We ran r2SCAN+U on AgCrF3 in C2/c and found that its mean atomic volume is 13.2 Å³ per atom. When Sn₂TlRbF₆ in P1, no. 1 is calculated with r2SCAN+rVV10, the mean atomic volume is 19.2 Å³ per atom. When TlHg2F3 in P4/nmm is calculated with DFT-PBE, the mean atomic volume is 21.8 Å³ per atom. We ran DFT (r2SCAN) on Be₂Co₂Zr in I4/mmm, no. 139 and found that its mean atomic volume is 11.9 Å³ per atom. Experiment gives VS (P63/mmc) a volume of 14.21 Å³/atom (diffraction). We ran r2SCAN+rVV10 on vanadium(II) sulfide (VS) in Cmcm, no. 63 and found that its mean atomic volume is 15.5 Å³ per atom. When TcAgCs₂Cl₆ in Fm-3m, no. 225 is calculated with r2SCAN+rVV10, the mean atomic volume is 26.6 Å³ per atom. We ran r2SCAN+U on LiMgFeO3 in Imm2 and found that its mean atomic volume is 9.0 Å³ per atom. When RbAlF4 (P4/mmm) is measured, the volume is 14.07 Å³/atom (diffraction). We ran DFT (r2SCAN) on rubidium tetrafluoroaluminate (RbAlF₄) in P4/mmm, no. 123 and found that its mean atomic volume is 14.0 Å³ per atom.